DFT results

tetragonal CuGaSnS$_{4}$ (P4$_{1}$22); DFT-HSE06; computed energy gap 1.62 eV
trigonal CoGa$_{15}$Si$_{16}$O$_{48}$ (P31m); DFT-r2SCAN; bulk modulus B 153 GPa
Am2CoAl4Ge2 (I4/mmm); DFT-r2SCAN; D$_{calc}$ 7.77 g cm⁻³; energy above the convex hull of competing phases -34 meV atom⁻¹; cohesion energy 4.06 eV per atom; DOS at E$_{F}$ 0.52 per eV per atom
AgTeSe (P2/c); r²SCAN+rVV10; D$_{calc}$ 6.78 g cm⁻³; energy above the convex hull of competing phases 38 meV atom⁻¹; cohesion energy 2.83 eV per atom; DOS at E$_{F}$ 0.23 per eV per atom
orthorhombic Cu$_{8}$GeS$_{6}$; derived from HSE06, and from the study of doping limits (r²SCAN, against HSE06's band edges); doping-limit window width 0.61 eV
InSb3F18 (P-3c1); DFT-r2SCAN; average volume per atom 14.2 Å³/atom; vs measured: volume = 14.25 Å³/atom (200 K, diffraction)
CuAlP2S6 (R3); r²SCAN+D4; D$_{calc}$ 2.88 g cm⁻³; energy above the convex hull of competing phases 3 meV atom⁻¹
Ag4TeSe5 (P1); DD-r²SCANH with spin-orbit coupling; computed energy gap 1.14 eV